## BiSbSeTe$_{2}$, atomically thin sheet
PBE results
lattice constant a: 4.293 Å
mean distance to the nearest neighbour: 3.003 Å
height between the outermost atoms: 7.359 Å

## rhombohedral WMg$_{6}$SO$_{12}$ (space group R$\bar{3}$)
PBEsol results
mean electron mass: 3.20 electron masses

## tetragonal ordered Ge$_{0.5}$Si$_{0.5}$O$_{2}$ (space group I4$_{1}$md), under biaxial strain of +1% in the (001) plane, other dimensions fixed
PBEsol results
mean distance to the nearest neighbour: 1.794 Å
shortest distance from Ge to its first shell of neighbours: 1.874 Å
longest distance from Ge to its first shell of neighbours: 1.904 Å

## tetragonal Ti$_{2}$HfC$_{3}$ (space group I4/mmm)
MACE-MPA-0 (machine-learned potential) results
volume: 11.1 Å³ per atom

## cubic Ti$_{2}$LaCaO$_{6}$ (space group Fm$\bar{3}$m)
PBE results
density: 5.110 g/cm³
mean distance to the nearest neighbour: 2.122 Å
lattice constant a: 7.840 Å
mean distance from the Ti site to its 6 nearest neighbours: 1.960 Å

## rutile GeO$_{2}$ (space group P4$_{2}$/mnm), at 10 gigapascals
PBEsol results
lattice constant a: 4.354 Å
lattice constant c: 2.867 Å
density: 6.394 g/cm³
mean distance to the nearest neighbour: 1.870 Å
shortest distance from O to its first shell of neighbours: 1.870 Å
longest distance from O to its first shell of neighbours: 1.878 Å
lab value: GeO2 (rutile structure, P42/mnm) at ambient pressure: density = 6.279 g/cm³ (298 K); GeO2 (rutile, P42/mnm) at ambient pressure: a = 4.39, c = 2.86 Å

## Mg2SiO4 (space group Fd-3m), -0.8% uniaxial strain along [110]
mBJ results
remark: doubtful
hole mass (harmonic mean over directions): 2.622 m_e

## monoclinic ordered W$_{0.25}$Mo$_{0.75}$ (space group C2/m), ordered, space group Immm
PBEsol results
theoretical band gap: 0.00 eV

## monoclinic ordered WGe$_{0.5}$Si$_{1.5}$ (space group Pm), ε_[001] = +3%, uniaxial
r²SCAN results
volume: 14.1 Å³ per atom

## monoclinic ordered Hf$_{0.25}$Ti$_{0.75}$O$_{2}$ (space group C2/m), under +1.2% shear between [001] and [010]
PBE results
remark: doubtful
mean electron mass: 0.97 electron masses

## ScCu2AlO4 (space group C2/m)
r2SCAN0 results
theoretical band gap: 4.38 eV

## tetragonal TiBaO$_{3}$, ε_[100] = -2%, uniaxial
rigid-ion Morse (force field) results
remark: doubtful
energy relative to the unstrained cell: 2.254 meV/atom
uniaxial stress, positive in tension: -2.867 GPa

## SnSSe (space group P3m1), P3m1 order with 20% unlike pairs
PBE0 results
theoretical band gap: 1.83 eV
lab value: SnSSe (alloy, P-3m1): band gap = 1.59 eV (nanostructure, diffuse reflectance)

## orthorhombic CdCsClI$_{2}$ (space group Pmmm), biaxially strained by +0.5% in the (010) plane
PBE results
lattice constant a: 4.509 Å
lattice constant b: 5.258 Å
lattice constant c: 8.300 Å
density: 4.511 g/cm³
mean distance to the nearest neighbour: 3.086 Å
shortest distance from Cs to its first shell of neighbours: 4.033 Å

## tetragonal ReCsS$_{4}$ (space group I4$_{1}$/amd)
MACE-MPA-0+D3(BJ) (machine-learned potential) results
volume: 32.0 Å³ per atom

## orthorhombic ordered NbZr$_{0.5}$Ti$_{0.5}$O$_{4}$ (space group Pmm2)
PBE results
largest spin moment on one atom: 0.508 μB

## FeCo2Pt2 (space group I4/mmm)
MACE-MPA-0 (machine-learned potential) results
remark: without LO-TO splitting
top optical phonon: 213 cm⁻¹

## monoclinic InGaO$_{3}$
PW91 results
theoretical smallest direct gap: 1.490 eV
lab value: band gap = 3.3 eV (β-Ga2O3 type, approximate)

## BiSbTe$_{3}$, atomically thin sheet
LDA results
lowest optical phonon at the zone centre (negative if imaginary): 44.86 cm⁻¹

## orthorhombic SnCrLiO$_{4}$ (space group Imma)
PBE+U results
net moment: 0.00 μB per atom

## Sc2PbSnO6 (space group P4/mmm)
SevenNet-l3i5 (machine-learned potential) results
volume: 14.7 Å³ per atom

## orthorhombic MoW$_{2}$Si$_{6}$ (space group C222), biaxially strained by +2% in the (001) plane
PBEsol results
lattice constant a: 4.667 Å
lattice constant b: 8.092 Å
lattice constant c: 6.513 Å
density: 8.536 g/cm³
mean distance to the nearest neighbour: 2.547 Å
shortest distance from W to its first shell of neighbours: 2.563 Å

## monoclinic In$_{3}$Mg$_{3}$Si$_{2}$ (space group Pm), biaxially strained by -3.6% in the (001) plane
PBE results
volume: 22.1 Å³ per atom

## Ge5Si (space group P3m1), +2% biaxial strain in the (0001) plane, other dimensions held
PET-MAD-S 1.6 (machine-learned potential) results
energy relative to the unstrained cell: 8.743 meV/atom
mean in-plane stress, positive in tension: 2.998 GPa

## orthorhombic NbLaO$_{4}$ (space group Cmmm), at 1.5 gigapascals
PET-MAD-S 1.6 (machine-learned potential) results
volume: 14.6 Å³ per atom
lab value: NbLaO4 (C2/c) at ambient pressure: volume = 13.85 Å³/atom (diffraction)

## trigonal Sn$_{3}$CuAu$_{2}$ (space group P$\bar{3}$m1), ε_[1$\bar{1}$00] = -1%, uniaxial
PBEsol results
lattice constant a: 4.241 Å
lattice constant c: 16.06 Å
density: 10.72 g/cm³
mean distance to the nearest neighbour: 2.699 Å
shortest distance from Sn to its first shell of neighbours: 2.728 Å
longest distance from Sn to its first shell of neighbours: 2.840 Å

## Ni3Te2 (space group P21/m), +1% biaxial strain in the (001) plane
PET-MAD-S 1.6 (machine-learned potential) results
volume: 17.4 Å³ per atom
lab value: unstrained Ni3Te2 (P21/m): volume = 17.41 Å³/atom (diffraction)

## rhombohedral ordered Zn$_{0.5}$Cd$_{0.5}$GeO$_{3}$ (space group R3), at 10 gigapascals
PBE0@PBE results
theoretical band gap: 4.83 eV

## trigonal Ge$_{2}$Ti$_{2}$Te$_{5}$ (space group P$\bar{3}$m1), biaxially strained by +0.75% in the (11$\bar{2}$0) plane
rev-vdW-DF2 results
density of states within about 0.2 eV of the Fermi level: 0.730 states/eV per atom
energy relative to the unstrained cell: 0.715 meV/atom
mean in-plane stress, positive in tension: 0.621 GPa

## cubic Mg$_{2}$Sb (space group Fm$\bar{3}$m), using the Mg$_{2}$Pb cell parameters
SevenNet-0 (machine-learned potential) results
longitudinal speed of sound in a polycrystal: 3.717 km/s
transverse speed of sound in a polycrystal: 1.713 km/s
elastic Debye temperature: 189.9 K

## orthorhombic LaSO (space group Cmce), +1.5% [100] uniaxial strain, lateral dimensions fixed
r²SCAN results
lowest optical phonon at the zone centre (negative if imaginary): 100.5 cm⁻¹

## rhombohedral RbAsF$_{6}$ (space group R$\bar{3}$)
r²SCAN results
mean electronic relative permittivity: 1.969
long-wavelength refractive index (mean over directions): 1.403
birefringence (extraordinary less ordinary index): 0.012